Computed values

[rSCAN] InGaS3 (Cc, No. 9), (010) facet, 13.3 Å thin film: ionisation energy = 6.3 eV
[WC] Mg2Zn2S3Se (P3m1, No. 156), (11-20) facet, 9.8 Å thin film: ionisation energy = 5.9 eV
[LAK] Mg2AsCl (R3m, No. 160), (11-20) facet, 10.9 Å thin film: ionisation energy = 4.7 eV
[r2SCAN meta-GGA] Sc2InN3 (P-3m1), (10-10) surface, 14.0 Å film: ionisation energy = 3.7 eV
[HSE06 hybrid DFT] hexagonal sodium bismuthide (P63/mmc, No. 194), (10-10) facet, 4.7 Å thin film: ionisation energy = 3.0 eV
[HSE06@PBE] BiAlO3 (C2/m, No. 12), (100) facet, 11.8 Å thin film: ionisation energy = 6.9 eV
[WC] HfSn3S6Se2, atomically thin sheet: ionisation energy = 6.3 eV
[DFT (PBEsol)] TlGeF3, sheet: ionisation energy = 6.2 eV
[DFT (PBEsol)] rutile titanium dioxide, (110) facet, 13.1 Å thin film: ionisation energy = 7.4 eV [expt.: ionisation energy = 8 eV ((110) face)]
[HSE06@PBE] CdZnSSe (P3m1, No. 156), (11-20) facet, 6.0 Å thin film: ionisation energy = 6.5 eV
[DFT (PBEsol)] SnGeO4 (I-4m2, No. 119), (100) facet, 7.8 Å thin film: ionisation energy = 6.6 eV
[DFT-LDA] Sb4Se3S3, sheet (remark: doubtful): ionisation energy = 5.4 eV
[DFT (PBEsol)] LiCu2F5 (Cmcm), (001) surface, 4.9 Å film: ionisation energy = 7.4 eV
[PBE+D3(BJ)] TiSSe (R3m, No. 160), atomically thin sheet, N = 3 layers (remark: doubtful): ionisation energy = 6.1 eV
[HSE06 hybrid DFT] boron arsenide (P63/mmc, No. 194), atomically thin sheet, N = 3 layers: ionisation energy = 5.2 eV
[DFT (PBE)] PZT 50/50 (Amm2, No. 38), (010) facet, 4.0 Å thin film: ionisation energy = 4.9 eV
[DFT (PBE)] AlB3N4 (P3m1, No. 156), (11-20) facet, 5.4 Å thin film: ionisation energy = 5.5 eV
[DFT (PBEsol)] zirconium disulfide, neutral vacant zirconium site in a sheet, 36 atoms per supercell (remark: doubtful): ionisation energy = 6.4 eV
[revTPSS] Pb5S4Se (C2/m, No. 12), (100) facet, 12.3 Å thin film: ionisation energy = 4.8 eV
[DFT (PBE)] GaAlNP (P3m1, No. 156), (11-20) facet, 8.9 Å thin film: ionisation energy = 5.2 eV
[DFT (PBEsol)] gallium arsenide, (110) facet, 10.1 Å thin film: ionisation energy = 4.9 eV [expt.: ionisation energy = 5.56 eV ((110) face)]
[DFT (PBE)] Bi3SbS6, atomically thin sheet (remark: doubtful): ionisation energy = 5.5 eV
[PBE+D3(BJ)] Mo3S4Se2 (Cm, No. 8), atomically thin sheet, N = 2 layers (remark: doubtful): ionisation energy = 4.7 eV
[HSE06 hybrid DFT] chromium niobate (I-4m2, No. 119), (100) facet, 3.9 Å thin film (remark: doubtful: this k-mesh is coarse for a metal): ionisation energy = 7.2 eV